Computed values

formula & symmetry & case & functional & volume [Å3/atom] & measured \\
\hline
monoclinic As₄Eu₃Ga₂ & C2/c, No. 15 & - & PBE+U & 27.0 & - \\
trigonal Al₃NiPt & P3m1, No. 156 & under biaxial strain of -1% in the (112̄0) plane & PET-OMat-S (machine-learned potential) & 14.9 & - \\
B2 MgAg & Pm-3m & at 12 GPa & DFT-PBEsol & 15.6 & MgAg (Pm-3m) at ambient pressure: volume 18.16 Å³/atom (diffraction) \\
monoclinic HfO2 & P21/c & +1.5% biaxial strain in the (001) plane & DFT-PBE & 11.9 & unstrained HfO2 (P21/c): volume 11.53 Å³/atom (diffraction) \\
trigonal S₃Se₅W₄ & P3m1, No. 156 & under biaxial strain of +3% in the (0001) plane & PBE+D3(BJ) & 19.8 & - \\
rhombohedral Li₂MoO₆Ti & R3, No. 146 & - & DFT-PBE & 10.4 & - \\
Ge3N4 & P31c & - & DFT (r2SCAN) & 12.4 & - \\
orthorhombic Hg₂Si₂Sr & Imm2, No. 44 & - & DFT-PBE & 23.9 & - \\
B2 GaRu & - & - & rVV10 & 14.1 & volume 13.64 Å³/atom (diffraction) \\
monoclinic AlIn₆N₇ & C2/m, No. 12 & - & DFT-PBE & 12.4 & - \\
rhombohedral Ge₃PbSSe₃ & R3m, No. 160 & - & DFT-PBE & 24.3 & - \\
4H-Ge & - & - & CHGNet 0.3.0 (machine-learned potential) & 23.9 & Ge (Fd-3m): volume 22.63 Å³/atom (diffraction) \\